Simulation summary

crystal & space group & case & theory & result & measured \\
\hline
InNi₄Sb & C2/m & - & MACE-MPA-0 (machine-learned potential) & K0 130 GPa & - \\
Ag₂CaS₂ & P3̄m1 & - & PBEsol & formation energy from the elements -0.91 eV per atom & - \\
Cu₂HgSSeSiTe₂ & Cm & +1.2% shear strain between [001] and [010] & r2SCAN+D4 & calculated bandgap 0.27 eV & - \\
BiBr₄CdCl₂In & C2 & - & DD-r2SCANH & calculated bandgap 4.50 eV & - \\
CdIn₂O₆Zn₂ & R3m & +3% biaxial strain in the (11-20) plane & PBEsol & V/N 13.8 Å³/atom & - \\
Mg2Be3S2Se3 & R3m & - & r2SCAN & V/N 19.4 Å³/atom & - \\
BInN₂ & P4̄m2 & +3% uniaxial strain along [001], other dimensions held & SevenNet-l3i5+D3(BJ) (machine-learned potential) & total energy per atom referenced to zero strain 9.892 meV per atom; longitudinal stress in uniaxial tension (+) or compression (−) 10.21 GPa & - \\
HfZrSe2Te2 & C2/m & -2.4% biaxial strain in the (100) plane & MS-PBEl & electronic density of states near the Fermi level (within about 0.2 eV) 0.173 states/eV per atom & - \\
fluorite-type CoSi₂ & Fm3̄m & - & PBEsol & V/N 12.5 Å³/atom & volume 12.87 Å³/atom (diffraction) \\
Al₅AsP₂Sb₂ & I4̄m2 & - & PET-MAD-S 1.6 (machine-learned potential) & wavenumber of the lowest-lying optical phonon at the Brillouin zone centre (negative if imaginary) 57.80 cm-1 & - \\
Cu₂MgSc & Fm3̄m & - & WC & electronic density of states near the Fermi level (within about 0.2 eV) 0.692 states/eV per atom; average band velocity magnitude at EF 4.916 10⁵ m/s & - \\
ordered Sn₀.₈Ge₀.₂Te & I4 & +3.38% shear strain between [100] and [001] & r2SCAN+rVV10 & calculated bandgap 0.31 eV & - \\
AgAuPd₂ & P2/m & - & r2SCAN & calculated bandgap 0.00 eV & - \\
Al₂GaInN₄ & C2/m & at 7.5 GPa & revTPSS & calculated bandgap 2.45 eV & - \\
LiAsF6 & Fm-3m & - & PBEsol & V/N 13.6 Å³/atom & - \\
TeO2 & Fdd2 & +3% biaxial strain in the (001) plane, other dimensions held & HSE06+BSE & electron–hole binding energy of the lowest direct excitonic state 0.507 eV; energy of the first bright exciton 4.348 eV; 589 nm refractive index with excitonic contributions included 2.340 & unstrained TeO2 (P41212): refractive index 2.35 \\